DFT results

When N4 W1 Zn3 (space group P-43m) is calculated with r2SCAN, the calculated energy gap is 2.27 eV. In the lab, N4 W1 Zn3 (Pmn21) shows a band gap of 4.0 eV (powder, diffuse reflectance).

We ran r2SCAN on Mo6 Na1 S6 Se2 (space group R-3) and found that its average volume per atom is 19.5 Å³/atom.

When LaHg2 (space group P6/mmm) is calculated with r2SCAN, the magnetization M is 0.08 μB/atom.

We ran PBE on CALGO (CaGdAlO4) (space group I4mm) and found that its maximum on-site magnetic moment is 6.78 μ_B, its J_s is 0.00 T and its ferromagnetic stabilization energy relative to the lowest competing magnetic order is -2 meV per magnetic atom.